Calculated properties

AlB2-type ZrB₂(101̄1) slab (#191), 12.9 Å film | r²SCAN | E_surf: 2.94 J m-2
CaEuFe4Si4 (Cmmm) | PBEsol | total magnetic moment per atom: 0.85 μB/atom
NiS₂ (#14), nanosheet, 4 layers | HISS | theoretical band gap: 2.39 eV; vs measured: bulk NiS2 (pyrite, Pa-3): band gap = 0.3 eV
Cu₂ZrSSeTe (#12) | PET-OMAD-S+D3(BJ) (machine-learned potential) | lowest optical phonon frequency at Γ (imaginary shown as negative): 47.12 cm-1
Li₂RuSnO₆(100) slab (#34), 7.4 Å film | vdW-DF (remark: doubtful) | WF: 6.03 eV
Hf₄CuZn₃ (#123) | PET-OMAD-S (machine-learned potential) | C44: 70.00 GPa | VRH Poisson's ratio: 0.358 | aggregate compressional wave velocity V_P: 3.799 km s⁻¹ | polycrystalline transverse sound velocity: 1.786 km s⁻¹ | Θ_D (elastic): 232.2 K
KPbIrH6 (P3m1), neutral K vacancy, 72-atom cell, from the pure elements | HSE06 (remark: doubtful: it includes the strain energy of another functional's geometry) | defect formation enthalpy ΔH_f: 2.96 eV
Mg₂Hg₄MnZnTe₈ (#121) | MACE-MPA-0 (machine-learned potential) | polycrystalline transverse sound velocity: 1.548 km s⁻¹ | Θ_D (elastic): 158.0 K
cubic spinel ZnGa₂O₄, substitutional W on the Zn site (W_{Zn}), 1 in 4 | PBEsol (remark: doubtful: the moment doesn't fit the electron count, so bands are partly filled on this k-mesh) | total spin magnetic moment of the cell: 3.208 μ_B | maximum atom-resolved spin moment: 1.450 μ_B
MgB4 (Pnma) | r²SCAN | lattice constant a: 5.483 Å | b: 4.380 Å | cell parameter along the c axis: 7.399 Å | density ρ: 2.525 g cm⁻³ | average nearest-neighbor distance: 1.835 Å | separation of the closest pair of atoms: 1.681 Å; vs measured: a = 5.464, b = 4.428, c = 7.472 Å (diffraction, on the paper's own axes), density = 2.495 g/cm³ (pycnometry)
AlSb(100) slab (#136), 18.7 Å film | optPBE-vdW | E_vac − E_CBM: 4.85 eV; vs measured: AlSb (zincblende, F-43m): electron affinity = 3.64 eV (298 K)
AgCuInGaSe4 (I-4), Hg substituting for In, 1 in 4 | r²SCAN+D3(BJ) | substitution energy: 1.50 eV